C6H5Cl3Se (P-1): calculated and measured properties

### Volume
| source | value | notes |
|---|---|---|
| lab | 13.81 Å³/atom | 203 K, diffraction |
| r2SCAN+rVV10 | 13.46 Å³/atom | calculated |